Computed values

At the HSE06 level, a neutral scandium monovacancy (site 2 of 2) in Sc3PdAg3O8 in C2/m, monoclinic (calculated in a cell of 30 atoms) (remark: doubtful: the run may have ended in a false, metastable or unconverged electronic or spin state) shows a calculated largest spacing between adjacent energy levels near the Fermi level of 0.327 eV and a calculated HOMO-LUMO gap of 0.000 eV.

According to GW (G₀W₀@HSE06), Se substituting for Sn in SnS2 in I41/amd (1 in 8) has a calculated largest spacing between adjacent energy levels near the Fermi level of 1.894 eV and a calculated HOMO-LUMO gap of 1.894 eV. When undoped SnS2 (CdI2 type, berndtite, P-3m1) is measured, the band gap is 2.2 eV.

According to HSE06, AlN in F-43m, cubic has a calculated largest spacing between adjacent energy levels near the Fermi level of 4.575 eV and a calculated HOMO-LUMO gap of 4.575 eV. Measurements on it find a band gap of 5.34 eV (zincblende).

At the r2SCAN level, a neutral antimony self-interstitial in LaPtSbO6 in P312, trigonal (calculated in a cell of 54 atoms) shows a calculated largest spacing between adjacent energy levels near the Fermi level of 1.368 eV and a calculated HOMO-LUMO gap of 0.680 eV.

According to DD-r²SCANH, germanium incorporated on the boron sublattice (site 2 of 2) in SrB4O7 in Pmn21, orthorhombic (on 1 of 16 sublattice sites) (remark: doubtful) has a calculated largest spacing between adjacent energy levels near the Fermi level of 4.335 eV. Measurements on undoped SrB4O7 (orthorhombic Pmn21) find an optical gap of 10.33 eV (optical absorption edge).

According to GW (G₀W₀@r²SCAN), a neutral K-on-Au antisite in KNa2Au3P2 in R-3m (32-atom cell) has a calculated largest spacing between adjacent energy levels near the Fermi level of 0.440 eV and a calculated HOMO-LUMO gap of 0.440 eV.

At the r²SCANh level, SrV4O10 in P-1, triclinic (remark: doubtful) shows a calculated largest spacing between adjacent energy levels near the Fermi level of 1.958 eV.

At the HSE06 level, germanium incorporated on the antimony sublattice in CsKAgSb in P21/m, monoclinic (on 1 of 8 sublattice sites) shows a calculated largest spacing between adjacent energy levels near the Fermi level of 0.949 eV, a calculated HOMO-LUMO gap of 0.949 eV, a net spin magnetization integrated over the cell of 1 μB and a maximum local spin moment of 0.266 μB.

According to WC, a neutral oxygen monovacancy (site 2 of 4) in AsNbO4 in P21, monoclinic (calculated in a cell of 24 atoms) (remark: doubtful) has a calculated largest spacing between adjacent energy levels near the Fermi level of 1.721 eV.

According to evGW@r²SCAN, Ag substituting for Cu in Cu2Al2Se3Te in C2 (12.5% Ag) has a calculated largest spacing between adjacent energy levels near the Fermi level of 1.776 eV and a calculated HOMO-LUMO gap of 1.776 eV.

According to r2SCAN, a neutral Zn vacancy (site 1 of 3) in HgZn5S4Te2 in R3 (24-atom cell) has a calculated largest spacing between adjacent energy levels near the Fermi level of 0.956 eV and a calculated HOMO-LUMO gap of 0.000 eV.

At the SG4 level, Mg2STe in I-42d, tetragonal shows a calculated largest spacing between adjacent energy levels near the Fermi level of 2.381 eV and a calculated HOMO-LUMO gap of 2.381 eV.

According to r²SCAN50, hafnium incorporated on the titanium sublattice (site 3 of 3) in Ti3SiO8 in Pm, monoclinic (on 1 of 6 sublattice sites) has a calculated largest spacing between adjacent energy levels near the Fermi level of 7.946 eV and a calculated HOMO-LUMO gap of 7.946 eV.

At the HSE12s level, copper incorporated on the silver sublattice in AgAl3As2Te2 in P-4m2, tetragonal (on 1 of 4 sublattice sites) shows a calculated largest spacing between adjacent energy levels near the Fermi level of 1.535 eV and a calculated HOMO-LUMO gap of 1.535 eV.

At the HSE06 level, NiBiF5 in C2/c, monoclinic (remark: not the ground state) shows a calculated largest spacing between adjacent energy levels near the Fermi level of 5.097 eV, a calculated HOMO-LUMO gap of 5.097 eV and a maximum local spin moment of 1.800 μB.

At the SOGGA11-X level, MgCd2Zn3Te6 in Pmm2, orthorhombic shows a calculated largest spacing between adjacent energy levels near the Fermi level of 3.551 eV and a calculated HOMO-LUMO gap of 3.551 eV.